Calculated properties

formula & space group & case & experiment & functional & remark & result \\
\hline
MoWSSe₃ & #156 & uniaxially strained by -0.8% along [11-20] & - & PBE+D3(BJ) & - & energy relative to the unstrained cell 0.814 meV/atom; uniaxial stress, positive in tension -1.612 GPa \\
AgFeTi₂F₁₁ (silver iron titanium fluoride) & #12 & - & - & DFT-r2SCAN & - & theoretical gap between filled and empty bands at the mesh's k-points, which can be wider than the band gap (0 if under 0.1 eV) 0.43 eV \\
ZrVO₄ (zirconium vanadium oxide) & #164 & - & - & PBE+D3(BJ) & - & net magnetic moment 0.17 μB per atom \\
SiSn & #51 & - & - & GFN1-xTB (tight binding) & - & volume 26.9 Å³ per atom \\
V6PtPd & P4/mmm & - & - & DFT-PBE & - & formation energy -0.17 eV per atom \\
CuMnMo₂O₈ (copper manganese molybdenum oxide) & #2 & - & - & DFT-r2SCAN & - & largest spin moment on one atom 4.390 μB \\
NbMoN2 & P-3m1 & +3% biaxial strain in the (11-20) plane & - & PET-OMAD-S (machine-learned potential) & - & volume 10.6 Å³ per atom \\
NiAs (nickel arsenide) & #194 & initial structure: wurtzite & volume = 14.07 Å³/atom (diffraction) & DFT-PBEsol & - & volume 16.5 Å³ per atom \\
B₆Sb & #166 & - & - & DFT-r2SCAN & - & formation energy 0.01 eV per atom \\
Cs₃RbF₄ (cesium rubidium fluoride) & #65 & - & - & DFT-PBE & - & longest distance from Rb to its first shell of neighbours 2.962 Å \\
Sn2SiGeSe8 & - & sheet & - & DFT (LDA) & - & theoretical band gap 0.15 eV \\
La2MnTiO6 & Fm-3m & - & - & DFT-PBE & - & net magnetic moment 0.10 μB per atom \\
GeSiS₂Se₂ & #5 & C2 configuration, 50% heteroatomic pairs & - & DFT-r2SCAN & - & energy relative to the C2 order with 67% unlike pairs 2.110 meV/atom \\
CaF₂ (calcium fluoride) & #225 & under +4.5% shear between [001] and [110] & unstrained CaF2 (fluorite, Fm-3m): band gap = 12.2 eV (low temperature) & GW (G₀W₀@PBE) & - & theoretical band gap 10.62 eV \\
L10 PtCo & - & - & volume = 13.34 Å³/atom (diffraction) & DFT-r2SCAN & - & volume 13.4 Å³ per atom \\
SrLa & Pm-3m & - & - & MS2 & - & density of states within about 0.2 eV of the Fermi level 1.596 states/eV per atom; mean Fermi velocity 2.702 10⁵ m/s \\
NiC₆ (nickel carbide) & #191 & - & - & DFT-PBEsol & - & density of states within about 0.2 eV of the Fermi level 0.064 states/eV per atom \\
AgTaO3 & R-3c & - & - & mBJ & - & theoretical band gap 2.29 eV \\
Pb₂CaTeO₆ & #225 & - & - & MACE-MPA-0 (machine-learned potential) & - & volume 14.8 Å³ per atom \\
AgAlS2 & P3m1 & - & AgAlS2 (I-42d): band gap = 3.19 eV (single crystal, 300 K, thermoreflectance) & PBE+D3(BJ) & - & theoretical band gap 1.79 eV \\
Ge₃Si₅ & #156 & - & - & GFN1-xTB (tight binding) & - & theoretical band gap 0.28 eV \\
Ag2SeBr6 & Fm-3m & - & - & DFT-PBEsol & - & lowest optical phonon at the zone centre (negative if imaginary) -91.12 cm⁻¹; birefringence (extraordinary less ordinary index) 0.000 \\
ScTlS₂ (scandium thallium sulfide) & #194 & (10-10) plane strained biaxially by +1% & unstrained ScTlS2 (P63/mmc): a = 3.761, c = 14.942 Å (powder) & DFT-r2SCAN & - & lattice constant c 15.11 Å; density 5.532 g/cm³; mean distance to the nearest neighbour 2.752 Å; shortest distance from Tl to its first shell of neighbours 3.210 Å; longest distance from Tl to its first shell of neighbours 3.222 Å; strain normal to the (10-10) plane -0.622 % \\
CdI2-type MgI₂ & - & (0001) plane strained biaxially by +1.2% & - & DFT (LDA) & - & mean electron effective mass 0.46 electron masses \\
SnHfS₂Te₂ & #156 & (0001) plane strained biaxially by -1% & - & PBE+D3(BJ) & - & lattice constant a 3.755 Å; lattice constant c 12.77 Å; density 6.566 g/cm³; mean distance to the nearest neighbour 2.683 Å; shortest distance from Hf to its first shell of neighbours 2.532 Å; longest distance from Hf to its first shell of neighbours 2.532 Å \\
Ga₄AsP₃ & #38 & - & - & DFT-PBE & - & lowest optical phonon at the zone centre (negative if imaginary) 68.57 cm⁻¹ \\
Cd₅Se₄Te & #119 & - & - & DFT-PBEsol & without LO-TO splitting & highest zone-center phonon frequency 191 cm⁻¹ \\
vacancy-ordered double perovskite SnCs₂I₆ & - & uniaxially strained by -2% along [001] & - & PBE+D3(BJ) & without LO-TO splitting & highest zone-center phonon frequency 152 cm⁻¹ \\
NbAs (niobium arsenide) & #109 & (100) plane strained biaxially by -3% & - & PET-OMat-S (machine-learned potential) & - & energy relative to the unstrained cell 24.04 meV/atom; mean in-plane stress, positive in tension -7.618 GPa \\
HfVSe₄ (hafnium vanadium selenide) & #10 & (100) plane strained biaxially by +1.5% & - & PBE+D3(BJ) & - & largest spin moment on one atom 1.265 μB; energy relative to the unstrained cell 3.729 meV/atom; mean in-plane stress, positive in tension 1.864 GPa \\
GaIn₃Sb₃As & #38 & - & - & vdW-DF-cx & doubtful: it includes the strain energy of another functional's geometry & formation energy -0.04 eV per atom \\
Na₂KBiF₆ (sodium potassium bismuth fluoride) & #225 & - & - & DFT-r2SCAN & - & hole mass (harmonic mean over directions) 1.839 m_e \\